crystal & symmetry & system & theory & remark & result & measured \\
\hline
ordered Hf$_{0.25}$Ti$_{0.75}$O$_{2}$ & No. 71 & tantalum dopant on a titanium site (site 2 of 2), 1 in every 9 substituted & PBEsol & - & a-axis lattice constant 6.055 Å; lattice parameter b 6.591 Å; lattice parameter c 6.609 Å; average nearest-neighbor distance at the 6-coordinate dopant site 1.986 Å; ΔV/V (per-atom volumes) 1.305 % & - \\
Li$_{2}$NbBiO$_{6}$ (11$\bar{2}$0) & No. 148 & 5.3 Å thick film & LDA & doubtful: it includes the strain energy of another functional's geometry & surface energy 1.14 J/m² & - \\
ordered InCl$_{0.5}$I$_{0.5}$ & No. 12 & - & PBEsol & - & volume 31.5 Å3/atom & - \\
Be$_{3}$ZnS$_{2}$Se$_{2}$ & No. 160 & - & PBEsol & - & electron band mass 0.38 m_0 & - \\
Ga2AlP2As & P3m1 & Si substituting for Al, 1 in 4 & MACE-MPA-0 (machine-learned potential) & - & ΔE$_{sub}$ 0.92 eV & - \\
1T-chromium ditelluride & No. 164 & free-standing 2D crystal, layer count 3 & rVV10 & - & energy of cleavage 0.62 J/m² & - \\
Sn$_{2}$PtSSe$_{5}$ & No. 8 & free-standing 2D crystal, 1-layer slab & r2SCAN+D3(BJ) & - & average nearest-neighbor distance 2.504 Å; thickness excluding van der Waals radii 3.012 Å; a-axis lattice constant 6.476 Å; lattice parameter b 11.23 Å & - \\
ordered AlP$_{0.5}$As$_{0.5}$ & No. 166 & neutral antisite phosphorus on the aluminum sublattice, 52-atom supercell & LDA & - & density of electronic states g(E) within roughly 0.4 eV on either side of the Fermi level 0.326 states/eV per atom & - \\
Zr$_{3}$PtS$_{8}$ & No. 166 & neutral antisite platinum on the zirconium sublattice, 24-atom supercell, elemental reference states & SevenNet-l3i5+D3(BJ) (machine-learned potential) & - & energy of formation 3.74 eV & - \\
aluminium monoselenide (AlSe) & No. 12 & free-standing 2D crystal, layer count 2 & LDA & - & conduction band minimum below the vacuum level 3.83 eV & - \\
Ga$_{6}$Te$_{3}$Se$_{2}$S & - & free-standing 2D crystal & r²SCAN & - & average nearest-neighbor distance 2.485 Å; thickness excluding van der Waals radii 4.882 Å; a-axis lattice constant 6.765 Å; average bond length from Se to its 3 closest atoms 2.526 Å; average bond length from S to its 3 closest atoms 2.400 Å & - \\
Cs2SnI6 & Fm-3m & - & PBEsol & - & calculated largest energy gap near the Fermi level 2.355 eV; calculated ε(lowest unoccupied) − ε(highest occupied) 0.131 eV & - \\
ordered W$_{0.5}$Mo$_{0.5}$S$_{2}$ & No. 6 & free-standing 2D crystal, layer count 3 & HSE06@PBE & - & calculated E$_{g}$^dir 2.081 eV & bulk W0.5Mo0.5S2 (alloy, 2H, P63/mmc): smallest direct gap = 1.94 eV (80 K, reflectance spectroscopy) \\
NbSiAs (100) & No. 129 & 8.7 Å thick film & PBE & - & vacuum work function 4.35 eV & - \\
B12GeC2 & Cm & - & PBEsol & - & volume 8.0 Å3/atom & - \\
YScGaN$_{3}$ & No. 156 & neutral nitrogen vacancy (next to 3 Sc and 3 Y), 24-atom supercell & WC & - & calculated largest energy gap near the Fermi level 0.449 eV; calculated ε(lowest unoccupied) − ε(highest occupied) 0.000 eV & - \\
Ta$_{2}$VC$_{3}$ & No. 164 & - & PET-OMat-S (machine-learned potential) & - & lowest optical phonon frequency at Γ (imaginary shown as negative) 91.20 cm⁻¹ & - \\
NiCu$_{5}$ (001) & No. 10 & 18.7 Å thick film & PBE & - & calculated band gap E$_{g}$ 0.00 eV & - \\
Hf$_{4}$CoIr$_{3}$Sb$_{4}$ & No. 215 & bismuth dopant on an antimony site, 1 in every 8 substituted & rev-vdW-DF2 & doubtful: it includes the strain energy of another functional's geometry & ΔE$_{sub}$ 1.05 eV & - \\
ordered In$_{0.6}$Al$_{0.4}$P$_{0.4}$As$_{0.6}$ (11$\bar{2}$0) & No. 160 & 6.2 Å thick film & PBEsol & - & conduction band minimum below the vacuum level 4.79 eV & - \\
P & Cmce & neutral P interstitial, 48-atom cell & PBE+D4 & - & density of electronic states g(E) within roughly 0.4 eV on either side of the Fermi level 0.128 states/eV per atom & - \\
ordered Sn$_{0.5}$Si$_{0.25}$Ge$_{0.25}$ (110) & No. 44 & H-terminated 4.1 Å slab & WC & - & ionization potential (IP) 5.63 eV & - \\
ordered Ta$_{0.5}$Nb$_{0.5}$ (010) & No. 67 & 4.7 Å thick film & PW91 & doubtful: it includes the strain energy of another functional's geometry & surface energy 2.19 J/m² & - \\
FeCoB & No. 69 & - & PET-OMat-S (machine-learned potential) & - & volume 8.8 Å3/atom & - \\
MgI$_{2}$O$_{6}$ & No. 143 & neutral lithium at an interstitial site, 27-atom supercell, elemental reference states & PBE+D3(BJ) & doubtful & energy of formation -1.58 eV & - \\
Mg$_{3}$Cd$_{3}$Se$_{4}$S$_{2}$ & No. 8 & - & PBE & - & directional harmonic mean hole mass ⟨1/m$_{h}$*⟩⁻¹ 0.427 m_0; mixing energy relative to MgCdS$_{2}$ and MgCdSe$_{2}$ in the P3m1 structure 2.412 meV/atom & - \\
In$_{2}$GaP$_{3}$ (010) & No. 44 & 18.2 Å thick film & LDA & - & surface energy 0.84 J/m² & - \\
PdNi & No. 166 & - & EAM (force field) & - & volume 13.2 Å3/atom & - \\
cadmium(II) oxide (CdO) & No. 225 & - & BLYP & - & density of electronic states g(E) within roughly 0.2 eV on either side of the Fermi level 0.229 states/eV per atom; Fermi-surface average of v$_{F}$ 2.194 10⁵ m/s & - \\
IrCuAl2 & Cmme & Cd substituting for Al (12-fold site), under +1.2% of biaxial strain in the (010) plane (on the ordered crystal's own axes), 1 in 16 & PBE & doubtful: it includes the strain energy of another functional's geometry & ΔE$_{sub}$ 1.80 eV & - \\
GeSb2Se2Te2 & R-3m & As substituting for Se, 1 in 8 & PBEsol & - & ΔE$_{sub}$ 0.64 eV & - \\
ordered Mg$_{0.5}$Zn$_{0.5}$Se & No. 186 & - & HSE06 & - & calculated E$_{g}$^dir 2.640 eV & - \\